Computed values

Crystal, Symmetry, System, Functional, Remark, Result, lab value
Cu₂ZnSnS₄, "I4̄, #82", -, DFT-LDA, -, volume 19.0 Å³ per atom, "volume 20.02 Å³/atom (293 K, diffraction)"
SnGeTe₂, "C2/m, #12", R3̄m atomic arrangement, r2SCAN meta-GGA, -, volume 29.4 Å³ per atom, -
B₂NP, "P3m1, #156", -, RPBE, doubtful: it includes the strain energy of another functional's geometry, energy of formation -0.13 eV per atom, -
tetragonal PbTiO3, P4mm, +0.8% uniaxial strain along [110], HSEsol, -, theoretical smallest direct gap 3.390 eV, -
tetragonal Pt₂Si, -, (110)-plane biaxial strain: +3.6%, MACE-MPA-0 (machine-learned potential), doubtful, volume 16.2 Å³ per atom, unstrained Pt2Si (I4/mmm): volume 15.49 Å³/atom (diffraction)
zincblende CdS, -, -, PET-OMat-S+D3(BJ) (machine-learned potential), -, longitudinal speed of sound in a polycrystal 4.112 km/s; transverse speed of sound in a polycrystal 1.900 km/s; elastic Debye temperature 217.4 K, "CdS (P63mc): longitudinal speed of sound 4.5 km/s (single crystal, 300 K, piezoelectrically active mode), transverse speed of sound 1.8 km/s (300 K); CdS (wurtzite, P63mc): Debye temperature 220 K"
KBiSn2O6, Fm-3m, -, DFT (PBE), -, lowest optical phonon at the zone centre (negative if imaginary) -276.1 cm⁻¹, -
ZnGePAs, "I2₁2₁2₁, #24", uniaxial [010] strain of -1%, DFT (PBE), -, lattice constant a 5.613 Å; lattice constant b 5.587 Å; lattice constant c 11.16 Å; density 4.631 g/cm³; mean distance to the nearest neighbour 2.401 Å; shortest distance from Ge to its first shell of neighbours 2.380 Å, -
MoNi2Al, Fm-3m, -, DFT-LDA, -, volume 12.1 Å³ per atom, -
Ca2TiSnO6, P4/mmm, -, AM05, -, volume 12.4 Å³ per atom, -
Sc₃AlN₄, "Cm, #8", -, MACE-MPA-0 (machine-learned potential), -, volume 12.6 Å³ per atom, -
HfGe₂, "Cmcm, #63", (001)-plane biaxial strain: +1%, r2SCAN meta-GGA, -, "density of states within about 0.2 eV of the Fermi level 0.271 states/eV per atom; energy relative to the unstrained cell 2.438 meV/atom; mean in-plane stress, positive in tension 2.237 GPa", -